First-principles data

Crystal & Symmetry & System & Theory & Remark & Calculated electronic band gap [eV] & expt. \\
\hline
rhombohedral Ba$_{2}$PtCu & R3m & (11-20)-oriented surface, 8.9 Å thick & HISS & - & 0.00 & - \\
monoclinic Ba$_{2}$CaPbSe$_{4}$ & P2/m & - & PBEsol+D3(BJ) & - & 1.90 & - \\
rhombohedral MgHf$_{2}$C & R3m & - & HISS & - & 0.00 & - \\
ZrTa2WC4 & - & (11-20) film, about 8 Å thick, with Hf for the outermost Ta & HSE06 & - & 0.00 & - \\
monoclinic La$_{2}$PtGa & P2$_{1}$/m & (010)-oriented surface, 13.0 Å thick & PBEsol & - & 0.00 & - \\
rhombohedral NaCrSe$_{2}$ & R3m & (11-20)-oriented surface, 9.3 Å thick & LDA & - & 0.00 & - \\
orthorhombic HfTiSi$_{2}$O$_{8}$ & Immm & (001)-oriented surface, 9.6 Å thick & HISS & - & 3.28 & - \\
hexagonal Ti$_{3}$Ir$_{2}$NiGa$_{3}$ & P-62m & - & LDA & - & 0.00 & - \\
CaSc2Pd2 & P4/mbm & (100) surface, 3.9 Å film & r2SCAN+SOC & - & 0.00 & - \\
triclinic In$_{2}$Ga$_{2}$Al$_{2}$N$_{3}$AsP$_{2}$ & P1 & - & LDA & - & 0.00 & - \\
trigonal ZrPtS$_{3}$Te & P3m1 & - & rev-vdW-DF2 & doubtful: it relaxed to a cell whose proportions differ from the given one's by over 8% & 0.00 & - \\
rhombohedral Ti$_{2}$Pd$_{2}$Sn & R-3m & - & r2SCAN+D3(BJ)-ATM & - & 0.00 & - \\
perovskite zinc metagermanate & Pnma & (100)-oriented surface, 5.1 Å thick & HSE06 & - & 3.14 & - \\
FeSnPb2O6 & R3 & - & HSE03 & doubtful: the run may have ended in a false, metastable or unconverged electronic or spin state & 0.00 & - \\
orthorhombic Al$_{2}$O$_{3}$ (aluminum(III) oxide) & Cmc2$_{1}$ & - & HSE06 & - & 6.07 & Al2O3 (R-3c): band gap 8.8 eV \\
Pb6S5Te & C2/m & - & HSE06 & - & 0.88 & - \\
orthorhombic LaPt$_{2}$Ge & Pnma & (110)-oriented surface, 7.7 Å thick & HSE06 & - & 0.00 & - \\
monoclinic LiSeAsS & Cm & (010)-oriented surface, 10.6 Å thick & HSE06 & - & 1.45 & - \\
monoclinic ZrSnS$_{4}$ & P2$_{1}$/m & two-dimensional crystal, 2 layers thick & HSE06+D3 & - & 2.10 & - \\
AuCuNi3Sn2 & Cm & (010) surface, 7.8 Å film & r2SCAN & - & 0.00 & - \\
trigonal Ba$_{3}$Se$_{2}$Po & P-3m1 & (10-10)-oriented surface, 12.3 Å thick & HISS+SOC & - & 1.80 & - \\
trigonal SrPtPoO$_{6}$ & P312 & - & HISS & - & 3.26 & - \\
rhombohedral MoSSe & R3m & two-dimensional crystal, 1-layer slab & MS1 & - & 1.74 & MoSSe (P3m1): band gap 1.96 eV (film, 1 layer, 13 K, scanning tunnelling spectroscopy) \\
InGaBi2 & - & (110) film, about 13 Å thick (on the ordered crystal's own axes), with P for the outermost Bi & HSE06 & - & 0.00 & - \\
cubic PtCu & Pm-3m & - & HSE06 & - & 0.00 & - \\
tetragonal BaPd$_{4}$Ge$_{4}$ & I4/m & (001)-oriented surface, 4.8 Å thick & HSE06 & doubtful & 0.45 & - \\
CoPt2Cu & - & (110) film, about 8 Å thick, with Ir for the outermost Co & PBEsol & - & 0.00 & - \\
SrYZn2Ga2 & P-3m1 & (11-20) surface, 8.9 Å film & HSE06 & - & 0.00 & - \\
monoclinic ScCuSSe & C2/m & (100)-oriented surface, 12.4 Å thick & HSEsol & - & 1.65 & - \\
monoclinic Zr$_{2}$Sn$_{3}$S$_{5}$Se$_{5}$ & Cm & two-dimensional crystal, 1-layer slab & LDA & doubtful: the gap is so narrow that the bands may be crossed or inverted & 0.07 & - \\
tetragonal Nd$_{2}$Fe$_{2}$O$_{3}$Se$_{2}$ & I4/mmm & (100)-oriented surface, 3.9 Å thick & PBEsol & - & 0.00 & - \\
tetragonal Ta$_{2}$Pd & P4/nmm & (100)-oriented surface, 8.2 Å thick & r2SCAN & - & 0.00 & - \\